* CaAg2Te2 in P-3m1: HSEsol calculated band gap 1.8 eV
* Sc4HfSiO4(AsO4)4 in Imma: G0W0 with spin-orbit coupling calculated band gap 6.3 eV
* NaLi5Ga7AlSb2Te12 in P1: HSE06 hybrid DFT calculated band gap 2.0 eV
* cubic Hf3N4 in I-43d: r2SCAN meta-GGA calculated band gap 1.4 eV; vs observed: band gap 1.8 eV (at an unstated temperature, by x-ray absorption and emission)
* Ca15Sc(BO3)(SeO3)15 in P1: r2SCANh calculated band gap 4.8 eV
* Hf2Zr3N6 in P-3m1: r2SCAN meta-GGA calculated band gap 0.0 eV
* NiIn2 in I4/mcm: r2SCAN meta-GGA calculated band gap 0.0 eV
* pyrochlore-type lead titanate: HSE06 hybrid DFT calculated band gap 0.0 eV
* HgZn4BeTe6 in P-42_1m: G0W0 with spin-orbit coupling calculated band gap 2.0 eV
* Cd5Zn(SH)S5Cl in Pmn2_1: HSE06 hybrid DFT calculated band gap 2.5 eV
* Ag8MnIn7Te12Se3I in P1: HSE06 hybrid DFT calculated band gap 1.2 eV
* La2Gd2Si2O7S3 in I41/amd: HSE06 hybrid DFT calculated band gap 3.7 eV